Calculated properties

Crystal & Space group & System & Functional & Remark & Result & experimental value \\
\hline
ZrNbN$_2$ & No. 164 & - & PET-OMat-S (machine-learned potential) & - & bulk modulus B 247 GPa & - \\
hexagonal-diamond germanium & - & +3.6% biaxial strain parallel to (0001), zero out-of-plane strain & rev-vdW-DF2 & without LO-TO splitting & maximum zone-center phonon frequency (no LO-TO splitting) 267 cm⁻¹ & unstrained Ge (4-layer polytype, P63/mmc): highest zone-centre phonon 299 cm⁻¹ (powder, Raman) \\